Computed values

1. LaHTeSe (Pm): PET-MAD-S 1.6+D3(BJ) (machine-learned potential) formation energy per atom -1.3 eV per atom
2. Rb2Cs2OI2 (I4/mmm): SevenNet-0 (machine-learned potential) formation energy per atom -1.4 eV per atom
3. Au4K6BrCl (I4/mmm): r2SCAN+D4 (remark: doubtful: it includes the strain energy of another functional's geometry) formation energy per atom -0.9 eV per atom
4. Cs2SiAsP (Ima2): HSE formation energy per atom -0.5 eV per atom
5. RuZr2HfN4 (I4/mmm): GGA-PBEsol formation energy per atom -1.3 eV per atom
6. ZnScRbBr3Cl3 (P1): GGA-PBEsol formation energy per atom -1.7 eV per atom
7. Cs2KZrOH5 (I4mm): GGA-PBEsol formation energy per atom -0.7 eV per atom
8. AlSc2Rb3Sb3H3 (R3): GAM formation energy per atom -0.1 eV per atom
9. BaN3Cl (P2_1/m): LAK formation energy per atom -1.2 eV per atom
10. K2FrF3 (P-3m1): r²SCAN formation energy per atom -2.8 eV per atom
11. Al3Rh2 (P-3m1): r²SCAN formation energy per atom -0.9 eV per atom
12. Hg4SeTe3 (Amm2): PET-OMAD-S (machine-learned potential) formation energy per atom -0.1 eV per atom
13. PbOsBe (I4mm): r²SCAN formation energy per atom 0.3 eV per atom
14. Fr2MoOBr5 (I4mm): r²SCAN formation energy per atom -1.6 eV per atom
15. AlInCu2Pd2Ti2 (P-4m2): optB88-vdW (remark: doubtful: it includes the strain energy of another functional's geometry) formation energy per atom -0.5 eV per atom
16. Fe7Mn (Fm-3m): r²SCAN formation energy per atom 0.1 eV per atom
17. CaRbCsClI3 (Imm2): DFT-LDA formation energy per atom -2.0 eV per atom
18. Mg2CdZnO4 (Cm): r2SCAN+D3(BJ)-ATM formation energy per atom -2.1 eV per atom
19. Zr4Sn2CN (P-3m1): r2SCAN+SOC formation energy per atom -1.1 eV per atom
20. Ti3Si5C8 (P3m1): PET-MAD-S 1.6 (machine-learned potential) formation energy per atom -0.3 eV per atom
21. PtGe (P4/nmm): r²SCAN formation energy per atom -0.4 eV per atom [measured: PtGe (Pnma): formation enthalpy -91 kJ/mol (by direct synthesis calorimetry)]
22. Ba4TeO3 (Pm-3m): HSE (remark: doubtful: it includes the strain energy of another functional's geometry) formation energy per atom -1.9 eV per atom
23. Ru2C (Pnnm): PET-MAD-S 1.6 (machine-learned potential) formation energy per atom 0.3 eV per atom
24. SnHg2SiAs4 (I-4): GGA-PBEsol formation energy per atom 0.0 eV per atom
25. CdCN2 (R-3m): RPA@r2SCAN formation energy per atom 2.0 eV per atom
26. Sc2SSe2 (Immm): vdW-DF-cx (remark: doubtful: it includes the strain energy of another functional's geometry) formation energy per atom -1.8 eV per atom
27. Al3PAs2 (Pmm2): N12 formation energy per atom -0.4 eV per atom
28. PbCaAg2Br6 (R3): r²SCAN formation energy per atom -1.3 eV per atom
29. NiCuP (F-43m): WC formation energy per atom -0.2 eV per atom
30. W4CuAl3 (P3m1): HSE formation energy per atom 0.2 eV per atom
31. AlZnNiZr (P-3m1): HSE formation energy per atom -0.5 eV per atom
32. Li2CsF3 (Immm): r2SCAN+SOC formation energy per atom -3.0 eV per atom